Computed values

r2SCAN predicts that Cu2F8Sn in C2/m has a computed least direct gap of 1.25 eV and a computed band gap with spin-orbit coupling of 0.92 eV.

r2SCAN+rVV10 gives CdCl5CuTl2 in Cmc21 a volume of 25.5 Å³ per atom.

r2SCAN+rVV10 predicts that Cl9PRe in P-1 has a hole mass (at 4° from the normal to the ac plane) of 23 m_e and a hole mass (at 4° from a) of 42 m_e.

r2SCAN predicts that Cr12P7 in P-6 has a log moment slope with log volume of 2.13 and a hydrostatic bulk modulus of 99.1 GPa.

r2SCAN+rVV10 predicts that La3Te2S2 in C2/m has a reflectance (450 nm) of 25 %, a reflectance (550 nm) of 16 %, a reflectance (633 nm) of 17 % and a reflectance (650 nm) of 17 %.

r2SCAN predicts that BRbS3 in P21/c has a hole mass (at 6° from a) of 1.6 m_e, a hole mass (along b) of 1.9 m_e and a hole mass (at 6° from the normal to the ab plane) of 3.1 m_e.

r2SCAN predicts that IrMg4Pt3 in P4/mmm has an interband ε2 (3 eV) of 8.8 and an interband ε2 (5 eV) of 5.3.

r2SCAN+rVV10 predicts that RbErGeBr6 in P312 has a volume of 36.1 Å³ per atom.

r2SCAN predicts that Cu2Ga7Y3 in Cmmm has a reflectance (450 nm) of 53 %, a reflectance (550 nm) of 55 %, a reflectance (633 nm) of 58 % and a reflectance (650 nm) of 59 %.

Experimentally, AuZn (Pm-3m) has a bulk modulus of 138.4 GPa (single crystal, from measured elastic constants). r2SCAN gives AuZn in I41/amd a bulk modulus of 137 GPa.

r2SCAN gives C3HfZr2 in C2/m a permittivity at 633 nm (ε1) of 3.5 and a permittivity at 633 nm (ε2) of 15.

r2SCAN+rVV10 predicts that Sb4Te7Y in P-3m1 has a colour CIELAB (L*) of 82, a colour CIELAB (a*) of -1, a colour CIELAB (b*) of 0.00 and a colour CIELAB (C*) of 1.